First-principles data

## BaMg2Au (R3m)
WC results
near-Fermi-level density of states (DOS, window half-width ≈ 0.2 eV): 0.630 states/eV per atom
mean Fermi velocity ⟨v_F⟩: 5.027 10⁵ m/s

## Mg2Rh2P (P4/mbm)
GGA-PBEsol results
frequency of the lowest Γ-point optical mode (negative values denote imaginary frequencies): -132.7 cm^-1

## SrAl2Si2O8 (P-3)
r²SCAN results
remark: without LO-TO splitting
highest Γ-point phonon frequency: 1180 cm^-1

## Ba2GdTaO6 (Fm-3m), on the lattice of Ba2ScTaO6
PBEsol+SOC results
net spin moment: 0.70 μB/atom

## LiLu2NbO6 (R3)
SevenNet-0+D3(BJ) (machine-learned potential) results
formation enthalpy: -3.16 eV per atom

## SrAu2Zn2 (Fmmm)
BEEF-vdW results
average volume per atom: 22.9 Å³ per atom

## K2TiTaO6 (Fm-3m)
GGA-PBEsol results
frequency of the lowest Γ-point optical mode (negative values denote imaginary frequencies): 84.54 cm^-1
λ_ep: 0.180
electron mean free path (EMFP) at 300 K: 5.016 nm

## Ca2AuN (R3m)
GGA-PBEsol results
C33: 114.9 GPa
C44: 31.10 GPa
Poisson's ratio (Hill): 0.283
v_L (polycrystal): 4.092 km s⁻¹
transverse acoustic velocity v_T in polycrystalline form: 2.250 km s⁻¹
θ_D^el: 277.5 K

## CoPd3 (P4/mmm)
HSE results
net spin moment: 0.79 μB/atom
experiment: CoPd3 (alloy, Fm-3m): saturation moment per atom 0.85 μB (magnetic induction)

## Te2As2S (R-3m), at 2 GPa
PET-MAD-S 1.6+D3(BJ) (machine-learned potential) results
average volume per atom: 24.4 Å³ per atom

## GaSb3Se3Te3 (Pm), on the lattice of InSb3Se3Te3
PBE0 results
calculated band gap E_g: 1.22 eV

## LuTlSSe (P-6m2)
r²SCAN results
average volume per atom: 26.4 Å³ per atom

## Ba2IrO4 (I4/mmm), +3.6% shear strain between [100] and [001]
LAK results
near-Fermi-level density of states (DOS, window half-width ≈ 0.2 eV): 0.506 states/eV per atom

## Nb2CrMn (Fm-3m), -1% uniaxial strain along [001]
HSE results
frequency of the lowest Γ-point optical mode (negative values denote imaginary frequencies): 238.0 cm^-1

## LaYSc2Au4Al4 (C2/m)
PET-OMAD-S (machine-learned potential) results
frequency of the lowest Γ-point optical mode (negative values denote imaginary frequencies): 50.27 cm^-1

## BaRu2BGe2 (P4/mmm)
PET-OMAD-S (machine-learned potential) results
bulk modulus B: 80 GPa